Task: estimate the GFN1-xTB (tight binding) result for WSSe (P3m1).
Answer: cell volume per atom 17.9 Å^3/atom

Task: estimate the PET-MAD-S 1.6 (machine-learned potential) result for HfN (P63/mmc) (-1.6% uniaxial strain along [0001]).
Answer: cell volume per atom 11.4 Å^3/atom
Experimentally, unstrained HfN (Fm-3m) has a volume of 11.53 Å³/atom (diffraction).

Q: What does DFT (PBEsol) give for La3FeAl2O9 (Cmmm) ((001) in-plane biaxial strain of +1.5%)?
A: The cell volume per atom is 11.1 Å^3/atom.

Task: estimate the GFN1-xTB (tight binding) result for In5P3As2 (Imm2).
Answer: cell volume per atom 27.1 Å^3/atom

Q: What does DFT (PBE) give for BaCu2Se2 (I4/mmm)?
A: The cell volume per atom is 21.9 Å^3/atom.
Measurements on it find a volume of 21.52 Å³/atom (diffraction).

Q: What does MACE-MPA-0 (machine-learned potential) give for gamma-H2CdO2?
A: The cell volume per atom is 10.5 Å^3/atom.
Experiment gives it a volume of 9.85 Å³/atom (diffraction).

Q: What does DFT-LDA give for SnSi7 (P-43m) (+1.5% uniaxial strain along [110])?
A: The cell volume per atom is 21.2 Å^3/atom.

Q: What does PET-OMAD-S (machine-learned potential) give for zinc tin nitride (Pm)?
A: The cell volume per atom is 13.5 Å^3/atom.

Task: estimate the r2SCAN meta-GGA result for B1 indium nitride.
Answer: cell volume per atom 12.6 Å^3/atom
In the lab, InN (P63mc) shows a volume of 15.39 Å³/atom (diffraction).

Task: estimate the DFT (PBEsol) result for Ga4InN5 (R-3m) (-1% biaxial strain in the (0001) plane).
Answer: cell volume per atom 9.9 Å^3/atom

Task: estimate the SevenNet-l3i5 (machine-learned potential) result for In3Cu5O4 (Pm) (remark: doubtful: it relaxed to a cell whose proportions differ from the given one's by over 8%).
Answer: cell volume per atom 16.3 Å^3/atom

Q: What does SevenNet-l3i5 (machine-learned potential) give for Mo2Rh (Fm-3m)?
A: The cell volume per atom is 17.9 Å^3/atom.